At the hybrid DFT (HSE06) level, Ba2Mg2Bi2O (space group I4/mmm) shows a calculated band gap of 0.36 eV.

At the DFT (r2SCAN) level, SrMgSi (space group Pnma, orthorhombic) shows a calculated band gap of 0.24 eV.

At the r2SCAN+rVV10 level, defect chalcopyrite cadmium gallium telluride shows a calculated band gap of 1.60 eV.

At the hybrid DFT (HSE06) level, zirconium chloronitride (space group R3̄m, rhombohedral) shows a calculated band gap of 2.75 eV. In the lab, it shows a band gap of 3.0 eV.

At the r2SCAN+rVV10 level, B₄O₅S (space group P1, triclinic) shows a calculated band gap of 4.69 eV.

According to DD-r2SCANH with spin-orbit coupling, Ba2Br4·H2O (space group Pmm2) has a calculated band gap of 6.85 eV.

According to DD-r2SCANH with spin-orbit coupling, Cs3Bi2Cl9 (space group R3m) has a calculated band gap of 4.62 eV. As measured, Cs3Bi2Cl9 (Pnma) has an optical gap of 3.02 eV (UV-vis absorption).

According to DFT (r2SCAN), Sr₃H₄(BH₄)₂ (space group C2/c, monoclinic) has a calculated band gap of 2.48 eV.

At the r2SCAN+rVV10 level, Ta₂CdC (space group P6₃/mmc, hexagonal) shows a calculated band gap of 0.00 eV.

At the hybrid DFT (HSE06) level, ScGaO₂(OH)₂ (space group Pm, monoclinic) shows a calculated band gap of 5.61 eV.

According to hybrid DFT (HSE06), TaCu₃Po₂Te₂ (space group Cmm2, orthorhombic) has a calculated band gap of 1.45 eV.

At the an optimally tuned hybrid with spin-orbit coupling level, Li2ZrF6 (space group P-31m) shows a calculated band gap of 12.17 eV.

At the DD-RSH-CAM with spin-orbit coupling level, Li₄BrCl₃ (space group P4̄3m, cubic) shows a calculated band gap of 8.97 eV.

According to r2SCAN+rVV10, PdSn₃ (space group Cmce, orthorhombic) has a calculated band gap of 0.00 eV.

According to an optimally tuned hybrid with spin-orbit coupling, V₂O₃(SeO₄)₂ (space group C2/c, monoclinic) has a calculated band gap of 4.68 eV.

At the hybrid DFT (HSE06) level, cubic potassium metatantalate shows a calculated band gap of 3.60 eV. As measured, it has a band gap of 3.5 eV (powder, diffuse reflectance).